As measured, NaS (P63/mmc) has a formation enthalpy of -398 kJ/mol for Na2S2 (powder, 298.15 K, experimental value quoted from the National Bureau of Standards tables).
Q: What does PBE give for β-NaS (P63/mmc)?
A: The energy of formation is -0.84 eV per atom.

Q: What does PBEsol give for TaC (I4/mmm)?
A: The theoretical band gap is 0.00 eV.

Task: estimate the HSE06 result for monoclinic LiBi4Sb4InTe14 (P2/m, no. 10).
Answer: theoretical band gap 0.00 eV

Q: What does PET-OMat-S (machine-learned potential) give for cubic Ga4SbP3 (P-43m, no. 215)?
A: The energy of formation is -0.29 eV per atom.

Task: estimate the PET-OMAD-S+D3(BJ) (machine-learned potential) result for monoclinic In4Se3S (Cm, no. 8).
Answer: shear modulus (Hill average) 18.56 GPa and Young's modulus (Hill average) 47.22 GPa

When Ta (Im-3m) is measured, the mean surface energy is 2.5 J/m² (at the melting point).
Q: What does PBE give for the cubic Ta(001) surface (Im-3m, no. 229) (film thickness 21.3 Å) (remark: doubtful: it includes the strain energy of another functional's geometry)?
A: The surface energy is 2.48 J/m².

Task: estimate the vdW-DF-cx result for orthorhombic Sc4AlInN6 (Cmmm, no. 65) (remark: doubtful).
Answer: mean electron mass 0.25 electron masses

Q: What does optB88-vdW give for monoclinic Ge2SnN4 (Pm, no. 6) (remark: doubtful)?
A: The hole mass (harmonic mean over directions) is 3.027 m_e.

Task: estimate the PBEsol result for the rhombohedral TaNb2N3(10-10) surface (R32, no. 155) (film thickness 4.4 Å).
Answer: work function 4.01 eV

Task: estimate the r2SCAN result for a neutral hafnium monovacancy in tetragonal Ba3ZrHf2O9 (P4/mmm, no. 123) (30-atom supercell, elemental reference states) (remark: doubtful: it includes the strain energy of another functional's geometry).
Answer: defect formation energy 18.13 eV

Task: estimate the RPBE+D3 result for the AlSb(110) surface (film thickness 13.1 Å) (remark: doubtful: it includes the strain energy of another functional's geometry).
Answer: surface energy 0.72 J/m²

Q: What does PET-MAD-S 1.6 (machine-learned potential) give for orthorhombic GaAl (Cmmm, no. 65)?
A: The energy of formation is 0.08 eV per atom.

Q: What does PBEsol give for rhombohedral Al2CS (R3m, no. 160)?
A: The mean electron mass is 0.32 electron masses.

Task: estimate the LAK result for the monoclinic SnGe2O6(001) surface (C2/c, no. 15) (film thickness 5.3 Å) (remark: doubtful: it includes the strain energy of another functional's geometry).
Answer: surface energy 1.43 J/m²

Q: What does PBEsol give for trigonal Ge7Si5 (P3m1, no. 156)?
A: The energy of formation is 0.04 eV per atom.

Q: What does PBE give for the (110) surface of NbTaC2 (P4/mmm) (11.1 Å film)?
A: The surface energy is 1.59 J/m².

Task: estimate the PBEsol result for the cubic MnCo(110) surface (Pm-3m, no. 221) (film thickness 6.0 Å).
Answer: work function 4.84 eV

Task: estimate the PBEsol result for the hexagonal MoIr(11-20) surface (P-6m2, no. 187) (film thickness 8.3 Å).
Answer: density of states within about 0.2 eV of the Fermi level 1.100 states/eV per atom

Task: estimate the PBE+D3(BJ) result for monoclinic SeS5 (C2, no. 5).
Answer: theoretical band gap 1.56 eV

Q: What does WC give for rhombohedral In2BiGaO6 (R3, no. 146)?
A: The energy of formation is -1.55 eV per atom.

In experiments on Pd (Fm-3m), the work function is 4.99 eV (value at 0 K, vacuum thermionic emission).
Q: What does PW91 give for the hexagonal close-packed Pd(10-10) surface (film thickness 18.8 Å)?
A: The work function is 5.24 eV.

Task: estimate the PBEsol+D3(BJ) result for a neutral tin monovacancy (site 3 of 3) in trigonal SnSiC2 (P3m1, no. 156) (36-atom supercell, elemental reference states) (remark: doubtful: it includes the strain energy of another functional's geometry).
Answer: defect formation energy 6.40 eV

Q: What does PBE+D3(BJ) give for monoclinic Bi4SSe5 (Pm, no. 6)?
A: The lattice constant a is 7.141 Å, the lattice constant b is 4.123 Å, the lattice constant c is 9.738 Å, the density is 7.540 g/cm³, the mean distance to the nearest neighbour is 2.861 Å and the β of the conventional cell is 104.1 °.

Task: estimate the vdW-DF-cx result for Ta substituting for W (site 1 of 2) in WSiC2 (P3m1) (1 in 8).
Answer: density of states within about 0.4 eV of the Fermi level 0.333 states/eV per atom

Task: estimate the PBEsol result for the orthorhombic SrHfO3(001) surface (Pnma, no. 62) (film thickness 8.6 Å).
Answer: electron affinity 2.19 eV

Q: What does PBEsol+D4 give for a sheet of InGaTe2 (P63mc) (3 layers) (remark: doubtful)?
A: The ionization potential is 4.70 eV.

Q: What does RPBE give for the tetragonal YNi2B2C(100) surface (I4/mmm, no. 139) (film thickness 7.0 Å) (remark: doubtful: it includes the strain energy of another functional's geometry)?
A: The surface energy is 1.95 J/m².

Q: What does PBEsol give for the (001) surface of rock-salt InN (Fm-3m) (4.7 Å film)?
A: The density of states within about 0.2 eV of the Fermi level is 0.103 states/eV per atom.

Q: What does PBE give for triclinic Mg4SiGe3N8 (P1, no. 1)?
A: The hole mass (harmonic mean over directions) is 1.809 m_e and the energy of mixing from MgGeN2 and MgSiN2 in the Pna21 structure is 4.134 meV/atom.

In experiments on CoAl (Pm-3m), the formation enthalpy is -26.4 kcal/mol (298 K).
Q: What does LDA give for B2 CoAl (Pm-3m, no. 221) (remark: doubtful: it includes the strain energy of another functional's geometry)?
A: The energy of formation is -0.68 eV per atom.

Task: estimate the PBE result for the orthorhombic Fe2CoNi(110) surface (Pmmm, no. 47) (film thickness 8.2 Å).
Answer: mean distance to the nearest neighbour 2.455 Å, distance between the film's outermost nuclei 6.165 Å and shortest distance between two atoms 2.439 Å

Q: What does PBE give for the trigonal CaZn2Sb2(11-20) surface (P-3m1, no. 164) (film thickness 6.7 Å)?
A: The surface energy is 0.47 J/m².